DFT results

LDA gives selenium (C2/m, #12) a ⟨v_F⟩ of 6.423 10⁵ m/s.
LDA (VWN) gives Heusler TiFe2Ga ((001) in-plane biaxial strain of +1.5%) a ⟨v_F⟩ of 1.759 10⁵ m/s, a degree of spin polarisation around E_F of -76.58 % and a maximum atom-resolved spin moment of 0.630 Bohr magnetons.
HSEsol gives AuAg intermetallic (P4/nmm, #129) (remark: doubtful) a ⟨v_F⟩ of 11.61 10⁵ m/s.
rev-vdW-DF2 predicts that PdAg (Pmmn) has a ⟨v_F⟩ of 3.980 10⁵ m/s, a modulus of rigidity (Hill average) of 47.20 GPa, a Hill-averaged Young's modulus of 126.9 GPa, a Poisson's ratio (Voigt–Reuss–Hill average) of 0.344, a longitudinal wave speed c_L in a polycrystal of 4.263 km/s and a speed of sound (shear waves, polycrystal) of 2.078 km/s.
MS1 predicts that B2 MnPd (Pm-3m, #221) ((111) in-plane biaxial strain of -1%) (remark: not the ground state; doubtful) has a ⟨v_F⟩ of 5.456 10⁵ m/s.
r²SCAN gives palladium sulfide (P63/mmc, #194) (remark: doubtful) a ⟨v_F⟩ of 3.662 10⁵ m/s.
SCAN predicts that α-Ta2C (P-3m1) (-3% biaxial strain in the (10-10) plane) (remark: doubtful) has a ⟨v_F⟩ of 4.438 10⁵ m/s.
r²SCAN gives Rh2CuAl (P2/m) (on the lattice of Ni2CuAl) (remark: doubtful) a ⟨v_F⟩ of 5.221 10⁵ m/s.
LDA predicts that Cu3Au-type VPt3 (P = 1.5 GPa) (remark: doubtful) has a ⟨v_F⟩ of 2.487 10⁵ m/s.
r2SCAN+rVV10 gives TaRu intermetallic (Cmcm, #63) (fixed TaCu cell) (remark: doubtful) a ⟨v_F⟩ of 3.643 10⁵ m/s.
SCAN gives TiSi (P4/mmm) (remark: doubtful) a ⟨v_F⟩ of 4.999 10⁵ m/s.
LDA predicts that L12 TiRh3 ((110) in-plane biaxial strain of +2.4%) has a ⟨v_F⟩ of 3.743 10⁵ m/s.
MVS gives Ag2NiAu (P4/mmm) (at 6 GPa) a ⟨v_F⟩ of 5.196 10⁵ m/s.
GGA-PBEsol predicts that MgZnIn2 (R-3m) (on the lattice of AgZnIn2) (remark: doubtful) has a ⟨v_F⟩ of 11.85 10⁵ m/s.
GGA-PBEsol gives Ti2ZnGa intermetallic (P4/mmm, #123) ((001) biaxial strain, ε_∥ = +3.6%, ε_⊥ = 0) (remark: doubtful) a ⟨v_F⟩ of 2.331 10⁵ m/s.
WC predicts that PtCu3 intermetallic (Pmm2, #25) (remark: doubtful) has a ⟨v_F⟩ of 6.297 10⁵ m/s.
r2SCAN-L predicts that Hf2ReRh (P4/mmm) (remark: doubtful) has a ⟨v_F⟩ of 4.613 10⁵ m/s.
LDA predicts that indium(I) selenide (P-3m1, #164) (remark: doubtful) has a ⟨v_F⟩ of 7.509 10⁵ m/s.
r2SCAN+rVV10 gives Sr2CoGe (R3m) (+2% uniaxial strain along [0001], other dimensions held) (remark: doubtful) a ⟨v_F⟩ of 3.041 10⁵ m/s.
r2SCAN+rVV10 predicts that TiSiC2 (Pmm2) (on the lattice of PbSiC2) (remark: doubtful) has a ⟨v_F⟩ of 3.109 10⁵ m/s.
GGA-PBEsol predicts that hcp rhodium (P63/mmc, #194) (remark: doubtful) has a ⟨v_F⟩ of 3.834 10⁵ m/s.
GGA-PBEsol predicts that Fe2MnPd (Fm-3m) (at 5 GPa) has a ⟨v_F⟩ of 1.774 10⁵ m/s and a maximum atom-resolved spin moment of 2.605 Bohr magnetons.
LDA gives PbSiC2 (Pmm2, #25) (P = 0.5 GPa) (remark: doubtful) a ⟨v_F⟩ of 6.760 10⁵ m/s.
Experimentally, CrS (monoclinic, C2/c) has an ordered moment of 3.4 μB (for Cr, neutron diffraction). vdW-DF-cx predicts that chromium(II) sulfide (P63/mmc, #194) (remark: not the ground state) has a ⟨v_F⟩ of 3.355 10⁵ m/s, a degree of spin polarisation around E_F of -4.47 % and a maximum atom-resolved spin moment of 2.542 Bohr magnetons.
rSCAN gives α-titanium (shear strain of +4.5% between the [0001] and [11-20] directions) a ⟨v_F⟩ of 2.939 10⁵ m/s, an E_strained − E_unstrained of 5.831 meV atom⁻¹ and a τ of 2.241 GPa.
HSE predicts that calcium gallium antimonide (CaGa2Sb) (P4/mmm, #123) (remark: doubtful) has a ⟨v_F⟩ of 7.080 10⁵ m/s.
r²SCAN predicts that Sc2ZrPd intermetallic (P4/mmm, #123) ((001) in-plane biaxial strain of -0.5%) has a ⟨v_F⟩ of 3.077 10⁵ m/s, an E_strained − E_unstrained of 0.395 meV atom⁻¹ and an average in-plane normal stress (+ tensile, − compressive) of -0.659 GPa.
WC+SOC gives hcp Ta (P63/mmc) (remark: doubtful) a ⟨v_F⟩ of 4.261 10⁵ m/s.
LDA predicts that 3R-niobium disulfide (R3m, #160) (+3% strain applied along the [11-20] axis) has a ⟨v_F⟩ of 2.527 10⁵ m/s, an E_strained − E_unstrained of 7.992 meV atom⁻¹ and a uniaxial stress (tension positive) of 4.556 GPa.
MS1 gives Si2CGe (C2/m, #12) a ⟨v_F⟩ of 7.289 10⁵ m/s.
Measurements on unstrained Co2FeSi (L2_1 full Heusler, Fm-3m) find an ordered moment of 2.6 μB (for Fe, 300 K, XMCD at L2). LDA predicts that Co2FeSi (Fm-3m) (+5.4% shear strain between [001] and [110]) has a ⟨v_F⟩ of 1.976 10⁵ m/s, a degree of spin polarisation around E_F of -69.97 % and a maximum atom-resolved spin moment of 2.673 Bohr magnetons.
WC gives RuPtRhAl intermetallic (F-43m, #216) (fixed RuPtNiAl cell) a ⟨v_F⟩ of 2.269 10⁵ m/s.